{"compound": "Ba2FeO6Pb", "space_group": "P4/mmm, #123", "method": "r2SCAN", "volume [Å³ per atom]": 14.1}
{"compound": "NiRhTe", "space_group": "F-43m, #216", "method": "SOGGA", "volume [Å³ per atom]": 17.1}
{"compound": "TeAsI", "space_group": "P21/m", "system": "+2.4% biaxial strain in the (100) plane", "method": "PET-OMat-S+D3(BJ) (machine-learned potential)", "volume [Å³ per atom]": 32.9}
{"compound": "C8H12O4", "space_group": "P-1", "system": "at 6 GPa", "method": "PET-OMat-S+D3(BJ) (machine-learned potential)", "volume [Å³ per atom]": 6.6, "expt.": "C8H12O4 (P-1) at ambient pressure: volume 8.54 Å³/atom (298 K, diffraction)"}
{"compound": "MoNi7", "space_group": "P-6m2", "system": "-1% biaxial strain in the (0001) plane", "method": "HSE06", "volume [Å³ per atom]": 10.8}
{"compound": "Co7Mo6 μ phase", "system": "at 1.5 GPa", "method": "MACE-MPA-0 (machine-learned potential)", "volume [Å³ per atom]": 12.5, "expt.": "Co7Mo6 (R-3m) at ambient pressure: volume 12.90 Å³/atom (diffraction)"}
{"compound": "Ca2In4O9Sr", "space_group": "R32, #155", "method": "MACE-MPA-0+D3(BJ) (machine-learned potential)", "volume [Å³ per atom]": 14.3}
{"compound": "Au3CuIn3Ni3", "space_group": "P3m1, #156", "method": "PBEsol", "volume [Å³ per atom]": 16.5}